Computed values

HfTaNb2C4 (hafnium tantalum niobium carbide) (space group P4/mmm, tetragonal) was studied in DFT (r2SCAN) (remark: without LO-TO splitting), where its top zone-centre optical mode equals 642 cm-1. Within DFT (PBEsol), wurtzite GaN (space group P63mc, hexagonal) (under 6 GPa) is found to have an isotropic shear modulus μ (Hill approximation) of 107.4 GPa, a polycrystalline Young's modulus (Hill) of 276.3 GPa, an elastic tensor component C11 of 372.0 GPa, an elastic tensor component C12 of 156.6 GPa and an elastic tensor component C13 of 118.0 GPa. As measured, GaN (P63mc) at ambient pressure has a shear modulus of 120 GPa (isotropic average), a Young's modulus of 295 GPa (nanoindentation), a C12 of 145 GPa (single crystal, 300 K) and a C13 of 106 GPa (single crystal, 300 K). As measured, GaN (wurtzite, P63mc) at ambient pressure has a C11 of 390 GPa. Within DFT (r2SCAN), beta′-AgMg is found to have an e-ph coupling constant of 0.233 and a mean free path l_e of conduction electrons at 300 K of 26.03 nm. Within PET-OMAD-S (machine-learned potential), Cr3Sn (space group Pm-3n) is found to have an isotropic shear modulus μ (Hill approximation) of 99.98 GPa, a polycrystalline Young's modulus (Hill) of 259.4 GPa, an elastic tensor component C11 of 372.0 GPa, an elastic tensor component C12 of 133.8 GPa, an elastic tensor component C44 of 88.93 GPa and a polycrystalline Poisson's ratio ν (Hill average) of 0.297. Within DFT (PBEsol), Li3P (lithium phosphide) (space group Fm-3m, cubic) is found to have a ρ of 1.680 g/cm³, a mean distance to the closest neighbouring atom of 2.552 Å, an a-axis length of 5.894 Å and an avg. NN distance at the P site (8 neighbors) of 2.552 Å. Experimentally, Li3P (hexagonal, P63/mmc) has a density of 1.44 g/cm³ (calculated from X-ray cell). CsK3Cl4 (cesium potassium chloride) (space group Pm-3m, cubic) was studied in PET-OMAD-S (machine-learned potential), where its polycrystalline transverse sound velocity equals 1.900 km s⁻¹ and its Debye temperature from elastic constants equals 195.0 K. MgCdTe2 (magnesium cadmium telluride) (space group P-4m2, tetragonal) was studied in DFT (PBEsol), where its directional harmonic mean hole mass ⟨1/m_h*⟩⁻¹ equals 0.277 m_0, its isotropic shear modulus μ (Hill approximation) equals 12.56 GPa, its polycrystalline Young's modulus (Hill) equals 34.01 GPa, its maximum zone-centre phonon frequency ω_max of the modelled cell equals 255.6 cm-1, its formation energy referenced to the F-43m phases of CdTe and MgTe equals 2.682 meV atom⁻¹ and its polycrystalline Poisson's ratio ν (Hill average) equals 0.353. Within DFT (PBEsol), TiTaW2 intermetallic (space group P4mm, tetragonal) is found to have a Debye temperature from elastic constants of 295.3 K.